Calculated properties

ZrCrAs2 (P-3m1) by r2SCAN meta-GGA → shear modulus G 70 GPa, Young's modulus (Y) 173 GPa
NaLi2Sb (Fm-3m) by r²SCAN+rVV10 → ρ_calc 3.38 g/cm^3, energy above the lowest-energy combination of other phases -15 meV atom⁻¹, cohesive energy 2.49 eV/atom
tetragonal AgZn2GaS4 (I-42m, #121) by r²SCAN+rVV10 → ρ_calc 4.48 g/cm^3, energy above the lowest-energy combination of other phases 9 meV atom⁻¹, cohesive energy 3.52 eV/atom
tetragonal Mn6ZnGeN2 (P4/mmm, #123) by r2SCAN meta-GGA → net magnetic moment μ 0.01 Bohr magnetons per atom
monoclinic RbLiZn3O4 (Cm, #8) by r2SCAN meta-GGA → shear modulus G 44 GPa, Young's modulus (Y) 114 GPa
CdCr2Te4 (Fd-3m) by HSE06 hybrid DFT → theoretical energy gap 0.38 eV
trigonal CaZn2N2 (P-3m1, #164) by DD-r²SCANH with spin-orbit coupling → theoretical energy gap 2.07 eV [measured: band gap = 1.8 eV (trigonal P-3m1, powder, 300 K, diffuse reflectance)]
cubic Ti2CrRh (Fm-3m, #225), (211) facet by r2SCAN meta-GGA → vacuum work function 3.81 eV